* NiFe in Pm-3m: DFT-PBE net magnetic moment μ 1.80 μB/atom; vs experiment: Fe0.5Ni0.5 (alloy, Fm-3m): saturation moment per atom = 1.65 μB (magnetisation)
* Mn3HgS3Se in Pm: DFT-PBE net magnetic moment μ 1.88 μB/atom
* CrAsP3 in C2/c: DFT-PBE net magnetic moment μ 0.00 μB/atom
* VO2 in Fm-3m: DFT-r2SCAN net magnetic moment μ 0.33 μB/atom
* Co2Fe2Ru2O9 in P-3c1: PBE+U net magnetic moment μ 0.00 μB/atom
* Ba2CeCrS6 in P4/mmm: DFT-PBEsol net magnetic moment μ 0.27 μB/atom
* FeI3O9 in P6_3, +1.6% [0001] uniaxial strain: optB88-vdW (remark: not the ground state; doubtful) net magnetic moment μ 0.38 μB/atom
* VSnSe4, sheet, -2% uniaxial strain along a shortest lattice vector: DFT-PBEsol net magnetic moment μ 0.00 μB/atom
* Sr2TiRuO6 in P4/mmm, biaxial ε∥ = +2.4%, (100) plane: DFT-r2SCAN net magnetic moment μ 0.20 μB/atom
* Li5CoOF5 in Cmmm: DFT-r2SCAN net magnetic moment μ 0.24 μB/atom
* CoNi5O6 in P-3m1, +2.4% biaxial strain parallel to (0001), zero out-of-plane strain: SCAN net magnetic moment μ 0.08 μB/atom
* NaV7O12 in R-3: DFT-r2SCAN net magnetic moment μ 0.60 μB/atom